rhombohedral mercury(II) telluride [R-3m] by r2SCAN+D4 → average volume per atom 35.3 Å3/atom [experiment: HgTe (F-43m): volume 33.85 Å³/atom (diffraction)]
Li3Mn2OsO6 [C2/m] by r²SCAN → average volume per atom 9.6 Å3/atom
monoclinic TlScAlF7 [P2_1] by r2SCAN+rVV10 → average volume per atom 13.7 Å3/atom
TlBi2O6 [P42/mnm] by r²SCAN → average volume per atom 14.6 Å3/atom
rhombohedral CoAl2CrO6 [R3] by r2SCAN+U → average volume per atom 8.9 Å3/atom
monoclinic Mn2Au [C2/c] by r²SCAN → average volume per atom 15.7 Å3/atom [experiment: Mn2Au (I4/mmm): volume 15.76 Å³/atom (diffraction)]
ThTi2O6 [C2/m] by r²SCAN → average volume per atom 12.9 Å3/atom [experiment: volume 12.84 Å³/atom (diffraction)]
Ba3Re2O7 [I4/mmm] by r2SCAN+rVV10 → average volume per atom 14.4 Å3/atom